[PBEsol] ZrNb2Al2 (P4/mbm): heat of formation = -0.3 eV atom⁻¹
[optB86b-vdW] hexagonal AgCuNi2O4 (P-6m2): average DOS within approximately ±0.2 eV of the Fermi level = 0.554 states/eV per atom, spin polarization around the Fermi energy = 70.58 %, largest local magnetic moment (spin contribution) = 0.699 μB
[HSE06] GaAl5P6 (P-4m2): theoretical energy band gap = 2.3 eV
[PBEsol] CrTe2 (Pa-3): minimum optical phonon frequency ω_min at the Γ point (imaginary modes negative) = 61.56 1/cm
[AK13] orthorhombic Be2C3 (Pnnm), ε_[010] = +1.2%, uniaxial: average ε_∞ = 6.709, long-wavelength refractive index n_∞ averaged over polarisation directions = 2.590
[PBEsol] tetragonal Ru3Zn (I4/mmm): average DOS within approximately ±0.2 eV of the Fermi level = 1.066 states/eV per atom, ⟨v_F⟩ = 3.866 10⁵ m/s, Hill shear modulus = 106.2 GPa, Hill Young's modulus E_H = 282.1 GPa, C11 = 364.8 GPa, C12 = 252.1 GPa
[r²SCAN] orthorhombic AsGa5N4 (Imm2): volume per atom = 13 Å³/atom
[HSE06] rhombohedral HfLa2O6Sr (R3): heat of formation = -3.4 eV atom⁻¹
[PBEsol] orthorhombic ordered In0.5Ga0.5As (Pmc2_1): minimum optical phonon frequency ω_min at the Γ point (imaginary modes negative) = 40.07 1/cm, lattice thermal conductivity at 300 K, averaged over x, y and z = 14.45 W/(m·K), isotopically pure lattice thermal conductivity κ_pure at 300 K, averaged over x, y and z = 14.51 W/(m·K); vs experiment: In0.5Ga0.5As (alloy, F-43m): thermal conductivity 0.05 W/(cm K) (polycrystal, lattice part, minimum of the alloy series)
[HSE06] BeO (F-43m), +3% biaxial strain in the (001) plane, other dimensions held: theoretical energy band gap = 8.3 eV; vs experiment: unstrained BeO (wurtzite, P63mc): band gap 10.6 eV
[HSE06] hexagonal CuNi2Sn (P6_3/mmc): volume per atom = 14 Å³/atom; vs experiment: CuNi2Sn (Fm-3m): volume 13.05 Å³/atom (diffraction)
[MACE-MPA-0 (machine-learned potential)] Hf4Pt4Zn3Hg (P-1) (remark: doubtful: the cell and its end members may not have kept one structure): energy relative to the composition-weighted average of HfPtZn and HfPtHg in their Cmcm forms = 8.363 meV/atom